PBE gives fcc copper a V/N of 11.9 Å³ per atom. As measured, Cu (Fm-3m) has a volume of 11.49 Å³/atom (180 K, diffraction).

B3LYP gives matlockite-type strontium fluoride chloride an orientation-averaged shear modulus G of 22.9 GPa, an isotropic modulus of elasticity E of 59.3 GPa, a polycrystalline Poisson's ratio ν of 0.292, an elastic stiffness coefficient c11 of 84.6 GPa, an elastic stiffness coefficient c12 of 25.0 GPa and an elastic stiffness coefficient c13 of 37.0 GPa. Experimentally, it has a C11 of 93.8 GPa (ultrasonic and Brillouin scattering) and a C12 of 29.6 GPa (ultrasonic and Brillouin scattering).

HSEsol gives In4Se3 (tetraindium triselenide) in Pnnm a calculated Eg of 0.64 eV. Experimentally, In4Se3 (Pnnm) has a band gap of 0.65 eV.

optB88-vdW predicts that anglesite (lead sulphate) in Pnma has an a-axis lattice constant of 8.472 Å, a unit cell dimension b of 5.438 Å and a c lattice constant of 6.997 Å. When it is measured, a = 8.48 Å (synchrotron powder XRD, on the paper's own axes).

r²SCAN+rVV10 predicts that A15 V3Ge in Pm-3n has an orientation-averaged shear modulus G of 67.7 GPa, an isotropic modulus of elasticity E of 183 GPa, a polycrystalline Poisson's ratio ν of 0.349, an elastic stiffness coefficient c11 of 302 GPa, an elastic stiffness coefficient c12 of 151 GPa and an elastic stiffness coefficient c13 of 151 GPa. When it is measured, the C11 is 297 GPa and the C12 is 104.2 GPa (single crystal, 300 K, ultrasonic pulse technique).

HSEsol predicts that cubic BaSnO3 in Pm-3m has a K0 of 173 GPa. When BaSnO3 (Pm-3m) is measured, the bulk modulus is 178 GPa (cubic perovskite, powder, high-pressure x-ray diffraction).

HSE06+D3 gives CsCl-type caesium iodide in Pm-3m a V/N of 45.1 Å³ per atom. In the lab, CsI (Pm-3m) shows a volume of 47.62 Å³/atom (diffraction).

RPBE gives Zr2SnC MAX phase in P63/mmc an elastic stiffness coefficient c33 of 216 GPa, an elastic stiffness coefficient c44 of 83.8 GPa and an elastic stiffness coefficient c66 of 78.9 GPa.

DD-r²SCANH with spin-orbit coupling gives Y3Ga5O12 (YGG) in Ia-3d (on the r2SCAN structure) a calculated Eg of 6.59 eV. In the lab, Y3Ga5O12 (Ia-3d) shows a band gap of 6.6 eV (garnet, 298 K).

BEEF-vdW predicts that Ca3Fe2Si3O12 in Ia-3d has a calculated minimum vertical gap between the valence and conduction bands of 1.07 eV.

vdW-DF2 predicts that Cs4Ge(P2Se6)2 in Pca2_1 has a calculated minimum vertical gap between the valence and conduction bands of 0.87 eV.

HSE06+D3 gives Cu3PS4 in Pmn21 a calculated minimum vertical gap between the valence and conduction bands of 2.66 eV.

B3LYP gives YbCl2 (ytterbium dichloride) in Pbca an a-axis lattice constant of 6.858 Å, a unit cell dimension b of 13.518 Å and a c lattice constant of 7.046 Å. As measured, it has a = 6.7, b = 13.18, c = 6.96 Å (diffraction, on the paper's own axes).

r²SCAN+D4 gives Laves phase CsBi2 a V/N of 38.5 Å³ per atom.

OFR2 gives A15 trichromium silicide an a-axis lattice constant of 4.470 Å. As measured, Cr3Si (Pm-3n) has a = 4.56 Å (cubic).

r²SCANh predicts that pyrite-type rhodium diselenide in Pa-3 has a V/N of 18.4 Å³ per atom. Experiment gives it a volume of 17.84 Å³/atom (diffraction).

PBEsol gives L10 iron platinum an E_form of -0.19 eV/atom. Measurements on FePt (P4/mmm) find a formation enthalpy of -45.9 kJ/mol (give or take 0.02).

vdW-DF3-opt2 predicts that Ca5(BO3)3F in Cm has a V/N of 12.5 Å³ per atom. In experiments on Ca5(BO3)3F (Cm), the volume is 12.59 Å³/atom (diffraction).

r2SCAN gives dolomite CaMg(CO3)2 in R-3 an a-axis lattice constant of 4.803 Å and a c lattice constant of 15.915 Å. When CaMg(CO3)2 (R-3) is measured, a = 4.808, c = 16.01 Å (dolomite).

r2SCAN gives cementite (triiron carbide) in Pnma a spin moment of iron of 2.45 μB.

vdW-DF2 gives B6P (boron subphosphide) in R-3m a calculated Eg of 2.52 eV. In the lab, it shows a band gap of 3.3 eV (boron carbide type, 300 K, indirect, E perpendicular to c, optical absorption).

PBE+D3 gives AuCu3-type TmIn3 an a-axis lattice constant of 4.554 Å. When it is measured, a = 4.561 Å (diffraction).

r²SCAN+D3 predicts that scheelite strontium tungsten oxide in I4_1/a has an ε(0) of 8.6. When it is measured, the static permittivity is 7.9 (ceramic, microwave frequency).

r²SCAN+rVV10 gives CsGeB3O7 in Pna2_1 a V/N of 13.4 Å³ per atom. As measured, it has a volume of 13.69 Å³/atom (293 K, diffraction).